DFT results

Within DFT-r2SCAN, hexagonal Lu3Mn3Ga2Si [P-62m] is found to have an EFG tensor eigenvalue V_zz for Si of -1.34 ×10²¹ V/m² and a η_Q(Si) of 0.18.

Within r2SCAN+rVV10 shifted to the HSE06 gap, orthorhombic CaLaAuTe3 [Cmcm] is found to have a refractive index n along [100] at λ = 589 nm of 3.70, a refractive index along the b axis at 589 nm of 3.75 and an index of refraction for c-polarized light (589 nm) of 3.66.

Within DFT-r2SCAN, trigonal Li3LaP2 [P-3m1] is found to have a d_NN(Li–P) of 2.54 Å, a closest Li–Li contact distance of 2.62 Å and a d_NN(La–P) of 3.04 Å.

Mn4GaAl5 [C2/m] was studied in DFT-r2SCAN, where its cell volume per atom equals 15 Å³ per atom.

When Rh(NH3)3Cl3 (P21/m) is measured, the volume is 11.19 Å³/atom (300 K, diffraction). Within r2SCAN+rVV10, Rh(NH3)3Cl3 [P21/m] is found to have a cell volume per atom of 11 Å³ per atom.

Within DFT-r2SCAN, tetragonal Sr2Au3ZnIn4 [P-4m2] is found to have a bare intraband plasma frequency ħω_p of 5.51 eV, a lowest principal unscreened plasma frequency of 4.94 eV, an energy of the lowest plasmon mode of 10.69 eV, a localized surface plasmon resonance quality factor −ε_1/ε_2 at 633 nm of 0.75, an absorptance averaged over the solar spectrum in the opaque limit of 32 % and a VLT (10 nm film) of 31 %.

rhombohedral Co3RuS8 [R-3] was studied in DFT-r2SCAN, where its net spin moment equals 0.2 μB/atom.

monoclinic La3Au8Al3 [C2/m] was studied in DFT-r2SCAN, where its cell volume per atom equals 21 Å³ per atom.

orthorhombic Zr5TaRu6 [Immm] was studied in DFT-r2SCAN, where its B_0 equals 203 GPa.

triclinic Cs2Ru(NO)(C2O4)Cl3 [P-1] was studied in DFT-r2SCAN, where its cell volume per atom equals 21 Å³ per atom.

Within r2SCAN+rVV10, CsScIn2Br6 [P21/c] is found to have a cell volume per atom of 35 Å³ per atom.

Within r2SCAN+rVV10 shifted to the HSE06 gap, monoclinic CuI2Cl [P2_1/m] is found to have a n(589 nm) at 36° from the a axis of 2.12, a refractive index along the b axis at 589 nm of 4.03 and a refractive index at 589 nm at 48° to the c axis of 4.50.

hexagonal Y6FeTe2 [P-62m] was studied in r2SCAN+rVV10, where its average QTAIM charge of Y equals 1.10 e, its average QTAIM charge of Fe equals -2.94 e and its average QTAIM charge of Te equals -1.82 e.

tetragonal CaGeSe2 [P4/mmm] was studied in DFT-r2SCAN, where its energy separation between the two highest valence bands equals 1.58 eV.

cubic Pb2LuAl3O8 [Pn-3m] was studied in DFT-r2SCAN, where its lead 6s occupation number per atom equals 1.8, its VBM-referenced center of mass of the occupied Pb 6s partial DOS equals -5.44 eV, its lead 6p occupation number per atom equals 0.9, its VBM-referenced center of mass of the occupied Pb 6p partial DOS equals -2.35 eV, its lutetium 5d occupation number per atom equals 1.1 and its VBM-referenced center of mass of the occupied Lu 5d partial DOS equals -2.51 eV.

Within DFT-r2SCAN, monoclinic Zn4Ga4Sn [C2/m] is found to have a ρλ along the worst axis of 12.4 ×10⁻¹⁶ Ω m².